## RbCr2F6 (Fm-3m)
DFT (r2SCAN) results
max. atomic moment: 2.87 Bohr magnetons
magnetization: 0.64 T
absolute spin polarisation at the Fermi level: 100 %
min(E_non-FM) − EFM: 12.3 meV per magnetic atom

## CsTcH8 (P-62m)
DFT (r2SCAN) results
crystal density: 3.25 g cm⁻³
cohesive energy (E_coh): 2.69 eV/atom

## NaSrP (P-62m)
HSEsol results
magnetic moment per atom: 0.00 μB per atom

## Cs2O (Fd-3m)
DFT-PBE results
E_form: -0.97 eV/atom
measured: Cs2O (R-3m): formation enthalpy = -1.195 eV/atom (298 K, thermochemical tables)